Computed values

When tetragonal CaAg2Se4 [I41/a, tetragonal] (at 4 GPa) is calculated with PBEsol, the cell volume per atom is 21.2 Å3/atom.
We ran PBEsol on Pb2BeSSe2 [I4mm] and found that its cell volume per atom is 23.6 Å3/atom.
When cubic RhAl [P213, cubic] is calculated with PBEsol, the cell volume per atom is 13.6 Å3/atom.
We ran PET-MAD-S 1.6 (machine-learned potential) on tetragonal Al5As4Sb [I-4, tetragonal] and found that its cell volume per atom is 24.1 Å3/atom.
When rhombohedral MnPd2Al4 [R-3m, rhombohedral] is calculated with PBEsol, the cell volume per atom is 14.8 Å3/atom.
We ran PBEsol on tetragonal Nb2MoNi [P4/mmm, tetragonal] and found that its cell volume per atom is 15.2 Å3/atom.
When tetragonal Ir2CoNiAl4 [P4mm, tetragonal] is calculated with r2SCAN, the cell volume per atom is 12.6 Å3/atom.
We ran rVV10 on C8H24Cl2CuN4O8 [P-1] and found that its cell volume per atom is 8.6 Å3/atom. Experimentally, C8H24Cl2CuN4O8 (P-1) has a volume of 9.29 Å³/atom (297 K, diffraction).
We ran r2SCAN+rVV10 on hexagonal Ti3Al [P63/mmc, hexagonal] and found that its cell volume per atom is 16.4 Å3/atom. In experiments on it, the volume is 16.72 Å³/atom (300 K, diffraction).
When tetragonal NaAlSiSe4 [I-4, tetragonal] is calculated with rSCAN, the cell volume per atom is 27.3 Å3/atom.
We ran SevenNet-l3i5 (machine-learned potential) on monoclinic HfNb2Si3Ge3 [C2, monoclinic] and found that its cell volume per atom is 16.0 Å3/atom.
When hexagonal K2Cu [P6/mmm, hexagonal] is calculated with LDA, the cell volume per atom is 31.5 Å3/atom.